Calculated properties

| crystal | space group | system | theory | remark | result | experimental value |
|---|---|---|---|---|---|---|
| Ta3Ni2Si | Fd-3m | at 2.5 GPa | PBEsol | - | lattice parameter along the a axis 11.03 Å; density ρ 13.64 g cm⁻³; mean NN distance 2.510 Å; shortest Ni–X distance (X in the first shell) 2.382 Å; longest Ni bond length in the first coordination shell 2.711 Å; ΔV/V -1.096 % | - |
| PdSe₂ | Pa3̄ | - | rev-vdW-DF2 | - | density of states within about 0.4 eV of the Fermi energy 0.603 states/eV per atom | - |
| BiCo₆InN₂ | P4/mmm | - | PET-OMat-S (machine-learned potential) | - | B_0 165 GPa | - |
| PtPdSi2 | Pmc21 | -2% uniaxial strain along [001] | r2SCAN | - | lattice parameter along the a axis 3.562 Å; unit-cell edge length b 6.070 Å; unit cell dimension c 5.489 Å; density ρ 10.01 g cm⁻³; mean NN distance 2.419 Å; shortest Pd–X distance (X in the first shell) 2.438 Å | - |
| scheelite SrWO₄ | - | -4.5% biaxial strain parallel to (001) | SCAN | doubtful | electron effective mass 3.35 m_e | - |
| KSrCO₃F | P6̄m2 | - | PBE | - | lattice parameter along the a axis 5.327 Å; unit cell dimension c 4.766 Å; density ρ 2.916 g cm⁻³; mean NN distance 1.850 Å | a = 5.26, c = 4.696 Å |
| MgZnSe₂ | R3m | +1% [112̄0] uniaxial strain | PBEsol | - | V/N 24.3 Å³ per atom | - |
| Ga₇P₄As₂Sb | R3m | -0.75% [0001] uniaxial strain | PET-OMAD-S+D3(BJ) (machine-learned potential) | - | V/N 21.2 Å³ per atom | - |